Calculations on SiC in P6̄m2, hexagonal with rSCAN (remark: doubtful: it includes the strain energy of another functional's geometry) yield an energy of formation of 1.12 eV per atom. In the lab, SiC (F-43m) shows a formation enthalpy of -73.1 kJ/mol (give or take 0.033, at 298 K).

With GGA-PBEsol, we obtain for Ti₂NbAl₅ in Pmm2, orthorhombic an energy of formation of -0.39 eV per atom.

Calculations on SnTi₂O₆ in C222, orthorhombic with GGA-PBEsol yield an energy of formation of -2.35 eV per atom.

With MACE-MPA-0 (machine-learned potential), we obtain for HfNb₃O₈ in R3̄m, rhombohedral an energy of formation of -2.74 eV per atom.

With SevenNet-l3i5 (machine-learned potential), we obtain for LiAlTi2O6 in Pmm2 an energy of formation of -2.72 eV per atom.

With GGA-PBE, we obtain for MgMn₆P₄ in Amm2, orthorhombic an energy of formation of -0.57 eV per atom.

With SevenNet-0 (machine-learned potential), we obtain for Co₂AgCu in P6̄m2, hexagonal an energy of formation of 0.33 eV per atom.

Calculations on InGaNAs in P3m1, trigonal with GGA-PBE yield an energy of formation of 0.08 eV per atom.

Calculations on Pt₂Co₂GeSi₃ in Pm, monoclinic with r²SCAN+rVV10 (remark: doubtful: it includes the strain energy of another functional's geometry) yield an energy of formation of -0.52 eV per atom.

With GGA-PBEsol, we obtain for MgCdZn₂Se₄ in Cm, monoclinic an energy of formation of -0.76 eV per atom.

Calculations on Ta₃Nb₂C₅ in R3̄m, rhombohedral with LAK (remark: doubtful: it includes the strain energy of another functional's geometry) yield an energy of formation of -0.64 eV per atom.

With GGA-PBE, we obtain for H₂NbBiO₆ in R3̄, rhombohedral (remark: doubtful: it includes the strain energy of another functional's geometry) an energy of formation of -1.23 eV per atom.

Calculations on MgHg₂S₂Se in P3m1, trigonal with optB88-vdW (remark: doubtful: it includes the strain energy of another functional's geometry) yield an energy of formation of -0.73 eV per atom.

Calculations on Y3InS3Se3 in R3m with PBE+D3(BJ) yield an energy of formation of -1.63 eV per atom.

With GGA-PBEsol, we obtain for Sr₂TiNbO₆ in P4/mmm, tetragonal an energy of formation of -3.14 eV per atom.

With r²SCAN+D3(BJ), we obtain for HfPtSe2Te2 in P2/m an energy of formation of -0.77 eV per atom.